Simulation summary

MgCd2Sc6Al3 in No. 12 / DFT (r2SCAN) / average volume per atom: 20.7 Å³ per atom
antifluorite Mg2Ge in Fm-3m, -1% biaxial strain in the (111) plane / SCAN / average volume per atom: 21.1 Å³ per atom
PbPo in No. 216 / PET-MAD-S 1.6 (machine-learned potential) / average volume per atom: 50.0 Å³ per atom [expt.: PbPo (Fm-3m): volume = 35.77 Å³/atom (diffraction)]
VAu4 in No. 12 / DFT (r2SCAN) / average volume per atom: 17.0 Å³ per atom